Simulation summary

compound & symmetry & expt. & method & mean atomic volume [Å³/atom] \\
\hline
NaO & #194 & NaO (P-62m): volume = 12.48 Å³/atom (diffraction) & PBEsol & 12.4 \\